DFT results

HLE17 gives Zn3In2S6 [P3m1] (on the r2SCAN+rVV10 structure) a computed E_gap of 0.26 eV. As measured, Zn3In2S6 (P3m1) has a band gap of 2.8 eV (optical absorption). r2SCANh gives Cu2O2Pb [C2/c, #15] (structure relaxed at the r²SCAN level) a computed E_gap of 1.48 eV. Measurements on Cu2O2Pb (C2/c) find a band gap of 1.7 eV (powder, optical measurement).